First-principles data

Within MS-PBEl, uranium silicide (U₃Si) [I4/mmm, #139] (initial space group Fmmm, No. 69) is found to have a heat of formation of -0.2 eV/atom. When U3Si (I4/mcm) is measured, the formation enthalpy is -100 kJ/mol (fluorine bomb calorimetry).
PbMn₂SeTe₂ [P3m1, #156] was studied in SevenNet-0 (machine-learned potential) (remark: not the ground state), where its G_VRH equals 6.98 GPa, its Hill-averaged Young's modulus equals 19.70 GPa, its elastic tensor component C11 equals 49.77 GPa, its elastic tensor component C12 equals 28.85 GPa, its elastic tensor component C13 equals 27.92 GPa and its elastic tensor component C33 equals 62.24 GPa.